DFT results

(CO2)2(SO3) [P21], (10-2) surface / r2SCAN+rVV10 / surface energy 0.1 J/m²
ScIr₃Sn₂ [P6/mmm, hexagonal], He interstitial (Heᵢ) / r2SCAN meta-GGA / binding energy of one added He atom -0.47 eV / volume that one added He atom takes up 0.8 Å³ / change of the cell's net moment with one He atom added 0.00 μB
Na₃Ga₃SiSe₈ [P-1, triclinic] / r2SCAN+rVV10 / density 4.07 g/cm³ / energy above competing phases 12 meV/atom / cohesive energy 3.50 eV/atom
Ba₅B₃N₆ [Im-3m, cubic] / r2SCAN+rVV10 / largest atomic moment 0.04 μB / magnetisation 0.03 T / size of the spin polarisation at Fermi level 37 %
Ag₂InGaSe₂S₂ [C2, monoclinic] / r2SCAN+rVV10 / volume 24 Å³ per atom
Ti2CS2 [P-3m1] / r2SCAN meta-GGA / bulk modulus 48 GPa
CoAl₂O₄ spinel / r2SCAN+U / largest atomic moment 2.50 μB / magnetisation 0.00 T / lead of parallel spins over the best other order -10.5 meV per magnetic atom; vs experiment: ordered moment 1.9 μB (spinel, for Co, 3 K, neutron powder diffraction)
InGeSiAs [Cc, monoclinic] / r2SCAN meta-GGA / density 4.83 g/cm³ / cohesive energy 3.48 eV/atom
Zr₃PS₄ [R-3m, rhombohedral] / r2SCAN meta-GGA / volume 23 Å³ per atom
CsZn₄Ga₃Al₂Te₃Se₉ [P1, triclinic] / r2SCAN+rVV10 / density 5.01 g/cm³ / energy above competing phases 10 meV/atom / cohesive energy 3.38 eV/atom
K₂Zn₃Se₄ [P-4m2, tetragonal] / HSE06 hybrid DFT / calculated least direct gap 2.16 eV; vs experiment: K2Zn3Se4 (P2/c): band gap 3.0 eV (powder, diffuse reflectance)
CrVN₂ [P-6m2, hexagonal] / r2SCAN meta-GGA / density 6.43 g/cm³ / energy above competing phases 187 meV/atom / cohesive energy 5.36 eV/atom / states at Fermi level 0.32 per eV per atom
Ra2FeCu3As4 [P42/mcm] / r2SCAN meta-GGA / bulk modulus 61 GPa
CaY₃BiSi₃O₁₃ [P-3, trigonal] / r2SCAN meta-GGA / volume 12 Å³ per atom
NaTlTa₂O₇ [Imma, orthorhombic] / a fit to the RPA's screening (on r2SCAN's bands) / inverse range of the screening 1.33 Å⁻¹
TaW₂C [P4/nmm, tetragonal] / r2SCAN meta-GGA / bulk modulus 309 GPa
Ta₂Ga₂C [P6₃/mmc, hexagonal] / r2SCAN meta-GGA / density 11.09 g/cm³ / energy above competing phases 6 meV/atom / cohesive energy 6.30 eV/atom / states at Fermi level 0.29 per eV per atom
LiSrAl₂N₃ [P6₃/mmc, hexagonal], (11-22) surface / r2SCAN meta-GGA (remark: may be polar) / surface energy 0.8 J/m²
Sr₄AsTe₂Br [I4/mmm, tetragonal], neutral Br monovacancy (V_Br), Br-rich / r2SCAN+rVV10 / formation energy 4.4 eV
Co₃Rh₄Ge [I4/mmm, tetragonal] / r2SCAN meta-GGA / largest atomic moment 2.30 μB / magnetisation 1.03 T / size of the spin polarisation at Fermi level 57 % / lead of parallel spins over the best other order 64 meV per magnetic atom
Mn₂Ni₃Ga [I4/mmm, tetragonal], (116) surface / r2SCAN meta-GGA / adsorption energy of O by r2SCAN -0.71 eV / adsorption energy of C by r2SCAN 2.26 eV / adsorption energy of C less that of O by r2SCAN 2.97 eV
Ni₃P [I-4, tetragonal], (110) surface, no spin / r2SCAN meta-GGA / surface energy 1.4 J/m²
NdRhO₃ [Cmcm, orthorhombic], (130) surface / r2SCAN meta-GGA (remark: 4f levels left out) / semilocal ionisation energy 3.12 eV / semilocal electron affinity 2.07 eV
ThAl₄C₄ [P-3m1, trigonal] / HSE06 hybrid DFT / calculated band gap 0.3 eV